How well do first-principles methods describe tysonite LaF3 (P-3c1)?

Young's modulus. Calculations give 117 GPa with r2SCAN. In the lab it is 120 GPa.

C12. Calculations give 89.5 GPa with r2SCAN. In the lab it is 88 GPa (Brillouin scattering).

Debye temperature. Calculations give 381 K with r2SCAN. In the lab it is 392 K (hexagonal).

Poisson's ratio. Calculations give 0.33 with r2SCAN. Measurements give 0.32.

C33. Calculations give 224 GPa with r2SCAN. Experiment gives 222 GPa (single crystal, 298 K).

Lattice constant a. Calculations give 7.2 Å with HSE06. In the lab it is 7.186 Å (tysonite, 288 K).